Computed values

[LDA] Sb2SSeTe (#160), 2D sheet, 2 ML: calculated VBM–CBM gap = 0.3 eV
[PBE] ordered Al3Si0.5Ge0.5 (#187), zinc-on-germanium substitution, 25% Zn substitution: D(E) averaged from about 0.4 eV below to about 0.4 eV above EF = 0.425 states/eV per atom
[optB88-vdW] AlAg (#166): cell volume per atom = 17 A^3/atom
[PET-OMat-S (machine-learned potential)] Bi3SbTe6 (P1), neutral Bi vacancy (site 3 of 3), 30-atom cell, from the pure elements (remark: doubtful: it includes the strain energy of another functional's geometry): energy of formation = 1.8 eV
[PBEsol+D3] ordered GaTe0.5Se0.5 (#160), 2D sheet, 1-layer slab: calculated VBM–CBM gap = 1.3 eV; vs experiment: GaTe0.5Se0.5 (alloy, monoclinic, C2/m): band gap 1.8 eV (nanostructure, photoluminescence)
[r²SCAN+D3(BJ)] 2H beta-gallium(II) selenide, 2D sheet, 2 ML: calculated VBM–CBM gap = 2.1 eV; vs experiment: GaSe (P63/mmc): band gap 3.5 eV (film, doped, 1 layer, 77 K, scanning tunnelling spectroscopy)
[r2SCAN] ordered CdS0.5Se0.5 (#115), neutral selenium vacancy, pure-element reservoirs, 32-atom supercell: energy of formation = 3.2 eV
[HSE06@PBE] NbTaO5 (#8), (010) face, 9.6 Å thick film: CBM depth below vacuum = 3.3 eV
[r²SCAN+D3(BJ)] Ga4Te3S (P1): a-axis length = 3.962 Å, b lattice parameter = 6.834 Å, c-axis length = 8.641 Å
[r2SCAN] Heusler MnCo2Si, tin-on-silicon substitution, 1 out of 8: D(E) averaged from about 0.4 eV below to about 0.4 eV above EF = 0.290 states/eV per atom, net μ_spin per cell = 40 μB, highest spin magnetic moment among all atomic sites = 3.136 μB
[PBE] ZnNi, thin (110)-oriented layer, thickness ~12 Å, Li replacing the outermost Zn atoms: average nearest-neighbour interatomic distance = 2.477 Å, distance between the outermost atomic planes = 10.20 Å, nearest-neighbour separation between a substitutional atom and the host film = 2.586 Å
[LDA] InGa3As4 (P3m1), Se substituting for As (site 7 of 8), 1 in 24: calculated energy gap between occupied and unoccupied states = 0.000 eV